[PBE+D4] cubic AlLaO3 in #221: volume = 11 Å3/atom; vs lab value: volume 11.08 Å³/atom (diffraction)
[PET-OMat-S (machine-learned potential)] scandium yttrium gallium nitride (Sc2YGaN4) in #47: volume = 12 Å3/atom
[PET-MAD-S 1.6 (machine-learned potential)] BaIrAgIn2 in I4mm, +1% uniaxial strain along [110]: volume = 25 Å3/atom
[PBE] HfTiSe4 in P-4m2, at 6 GPa: volume = 21 Å3/atom